When CaLaAsSe in No. 160 is calculated with DFT-HSE06, the calculated smallest direct gap is 1.819 eV.
When B2CO in I-42d (at 2.5 GPa) is calculated with DD-RSH-CAM, the calculated smallest direct gap is 5.809 eV.
When Rb2AsF5 in I4mm is calculated with DFT-HSE06, the calculated smallest direct gap is 6.511 eV.
We ran RS-DDH on TlSrSCl in No. 160 and found that its calculated smallest direct gap is 3.998 eV.
We ran optB88-vdW on GaAlN2 in No. 122 (+1.6% biaxial strain in the (100) plane) and found that its calculated smallest direct gap is 2.934 eV.
We ran DFT-r2SCAN on YAgSn2S4 in P2/m (+2% uniaxial strain along [001], other dimensions held) and found that its calculated smallest direct gap is 1.115 eV.
We ran r²SCAN+D3(BJ)-ATM on MgSiO3 post-perovskite in Cmcm and found that its calculated smallest direct gap is 6.119 eV. As measured, MgSiO3 (enstatite, Pbca) has a band gap of 8.8 eV (300 K, normal-incidence specular reflectance).
We ran sX-LDA on Mg2Si in No. 225 (+1% biaxial strain in the (111) plane) and found that its calculated smallest direct gap is 1.843 eV. In the lab, unstrained Mg2Si (Fm-3m) shows a smallest direct gap of 2.17 eV (roughly, at 77 K, by reflectivity).
We ran DFT-HSE06 on RbAg3Te2 in No. 164 (+1.6% biaxial strain in the (0001) plane, other dimensions held) and found that its calculated smallest direct gap is 2.825 eV.
We ran DFT (LDA) on pyrite-type MgSe2 in Pa-3 and found that its calculated smallest direct gap is 1.704 eV.
We ran DFT-PBEsol on Ca4H6BrCl in No. 12 (+1.5% biaxial strain in the (010) plane, other dimensions held) and found that its calculated smallest direct gap is 1.607 eV.
We ran SCAN0 on zinc-blende MgSe (+1.2% shear strain between [001] and [110]) and found that its calculated smallest direct gap is 4.616 eV. As measured, unstrained MgSe (zinc blende, F-43m) has a band gap of 4.05 eV (300 K).
When Ba2AgAuO4 in No. 12 (+3.38% shear strain between [100] and [001]) is calculated with AM05, the calculated smallest direct gap is 1.093 eV.
When BeZn2CdSe4 in No. 111 is calculated with DFT-PBEsol, the calculated smallest direct gap is 1.382 eV.
We ran PBE0-1/3 on Na2S3 in No. 43 and found that its calculated smallest direct gap is 4.343 eV.
We ran HSE06+D3 on HfCl4 in No. 121 (on the lattice of TiCl4) and found that its calculated smallest direct gap is 6.448 eV.
When AlGa3P2Sb2 in No. 5 (-2% biaxial strain in the (100) plane) is calculated with DFT-HSE06, the calculated smallest direct gap is 1.979 eV.
We ran AM05 on zinc-blende SiGe in No. 216 (at 3 GPa) and found that its calculated smallest direct gap is 1.994 eV.
We ran HSE03 on tetragonal zircon BiVO4 in No. 141 and found that its calculated smallest direct gap is 3.487 eV.
When CaHN in No. 62 (on the lattice of SrHN) is calculated with DFT-HSE06, the calculated smallest direct gap is 2.918 eV.
When InGaS2 in No. 31 (-2.4% uniaxial strain along [010]) is calculated with r²SCAN+D4, the calculated smallest direct gap is 2.412 eV.
When Al5PAs3Sb in R3m is calculated with r²SCAN0, the calculated smallest direct gap is 2.464 eV.
We ran DFT-HSE06 on Mg2SeTe in No. 122 (at 4.5 GPa) and found that its calculated smallest direct gap is 3.601 eV.
When BiNbO4 in No. 36 is calculated with DFT-HSE06, the calculated smallest direct gap is 3.922 eV. Experiment gives BiNbO4 (P-1) a band gap of 3.36 eV (powder, diffuse reflectance).
When SrBi2S4 in No. 63 is calculated with DD-r²SCANH+SOC, the calculated smallest direct gap is 0.911 eV.
When In3GaSe3S in No. 8 (at 2 GPa) is calculated with HSE06+D3(BJ), the calculated smallest direct gap is 1.398 eV.
We ran DFT-HSE06 on Cd5STe4 in No. 82 (+2.25% shear strain between [001] and [110]) and found that its calculated smallest direct gap is 1.489 eV, its energy relative to the unstrained cell is 1.129 meV/atom and its shear stress is 0.486 GPa.
We ran DFT-HSE06 on RbMgTlF4 in No. 107 (+2.4% biaxial strain in the (001) plane) and found that its calculated smallest direct gap is 5.521 eV.
When SrIn2PbCl6 in No. 146 (on the lattice of CaIn2PbCl6) is calculated with vdW-DF, the calculated smallest direct gap is 3.367 eV.
When Al4P3As in No. 121 (+2.4% uniaxial strain along [001], other dimensions held) is calculated with HLE16, the calculated smallest direct gap is 2.854 eV.
We ran DFT-HSE06 on chalcopyrite ZnGeAs2 in I-42d and found that its calculated smallest direct gap is 0.972 eV. Measurements on ZnGeAs2 (I-42d) find a band gap of 1.15 eV (chalcopyrite, at Γ).
We ran DFT (LDA) on Li5PS in No. 123 and found that its calculated smallest direct gap is 1.988 eV.